| crystal | space group | case | functional | remark | largest local magnetic moment (spin contribution) [μ_B] | experiment |
|---|---|---|---|---|---|---|
| Co1 F8 Mn2 Zn1 | P2/m, monoclinic | - | DFT-PBEsol | - | 4.489 | - |
| β-Cu2P2O7 | C2/m | (110) surface, 15.6 Å film | DFT-PBE | - | 0.634 | - |
| (11-20)-oriented Fe1 La2 O6 Sc1 surface | P-6m2, hexagonal | 7.6 Å film | DFT-PBE | not the ground state | 3.349 | - |
| Bi1 F6 Na1 | Fm-3m, cubic | neutral V_Bi, 32-atom cell | DFT-r2SCAN | - | 0.772 | - |
| Hf3 N8 Zr3 | Imm2, orthorhombic | neutral V_Zr (6-fold site), 28-atom cell | BLYP | - | 0.325 | - |
| FeCl3 | P312 | sheet, 2 layers | rev-vdW-DF2 | - | 3.827 | - |
| (100)-oriented Co1 La1 Si1 surface | P4/nmm, tetragonal | 4.1 Å film | DFT-PBE | - | 0.000 | - |
| Cl6 Cs2 Re1 | Fm-3m, cubic | - | vdW-DF2 | - | 2.235 | - |
| La1 O6 Ru1 Sc2 | R3, rhombohedral | - | DFT-r2SCAN | - | 0.625 | - |
| B1 Cr2 La1 O6 | R32, rhombohedral | - | DFT-PBE | - | 2.546 | - |
| Be4 Cd1 S3 Se2 | R3m, rhombohedral | neutral Be_S (site 1 of 3), 40-atom cell | r²SCAN+D3(BJ)-ATM | - | 0.387 | - |
| Nb1 O4 Ti1 | I-4m2, tetragonal | - | HSE03 | - | 0.492 | - |
| Ge4 S1 Se3 | - | I_S in a sheet, 1 in 4 | HSE03 | - | 0.137 | - |
| Al1 Mn1 O3 | P-1, triclinic | - | r²SCAN+rVV10 | - | 3.182 | - |
| NaCrSe2 | R-3m | (11-20) surface, 3.7 Å film | DFT-r2SCAN | - | 3.233 | - |
| Cr1 Cs1 P2 Te7 | C2, monoclinic | - | PW91 | - | 2.961 | - |
| (11-20)-oriented NiAs-type CrTe surface | P63/mmc, hexagonal | 6.1 Å film | DFT-HSE06 | - | 4.027 | - |
| Al5InN6 | P2/m | neutral Al vacancy (site 2 of 3), 24-atom cell | DFT-PBE | - | 0.162 | - |
| Bi2 Fe1 La1 O6 | R3, rhombohedral | Cd_Bi (6-fold site), 1 in 6 | DFT-r2SCAN | - | 3.889 | - |
| α-CoSO4 | - | - | DFT-PBEsol | - | 2.600 | ordered moment = 3.3 μB (CrVO4 type, for Co) |
| Li2CuO2 | Immm | - | r²SCAN+D4 | - | 0.597 | ordered moment = 0.96 μB (for Cu, with the whole moment ascribed to copper, at 1.5 K, by neutron diffraction, on a powder) |
| Cd1 Ir2 Mg1 O12 Sr6 | R32, rhombohedral | - | DFT-HSE06 | - | 0.463 | - |
| (0001)-oriented ilmenite NiTiO3 surface | R-3, rhombohedral | 9.2 Å film | DFT-r2SCAN | - | 1.627 | - |
| Hf1 S1 Se1 | - | neutral V_Se in a sheet, 36-atom cell | DFT-PBE | - | 0.000 | - |
| tetragonal scheelite BiVO4 | I41/a, tetragonal | Cl_O, 3.12% Cl | r²SCAN+rVV10 | doubtful: differences from other cells or methods may come from unequal k-meshes, smearings or other settings | 0.687 | - |
| Cr2 O4 Zn1 | I41/amd, tetragonal | - | PBEsol+U | - | 2.783 | - |
| O3 Ti1 V1 | R3c, rhombohedral | - | DFT-PBE | - | 1.809 | - |
| In1 Mn1 O8 V2 | C2/m, monoclinic | - | DFT (LDA) | - | 3.322 | - |
| Bi2 Mn1 S2 Te2 | R3m, rhombohedral | - | DFT (LDA) | - | 4.605 | - |
| Bi2 Mn1 Te4 | R-3m, rhombohedral | sheet, 2 layers | DFT-HSE06 | - | 4.469 | - |
| wolframite-type MnMoO4 | P2/c, monoclinic | - | DFT-PBE | not the ground state | 3.862 | - |
| kochkarite (PbBi4Te7) | - | neutral Pb_Te (site 4 of 4), 36-atom cell | DFT (LDA) | - | 0.635 | - |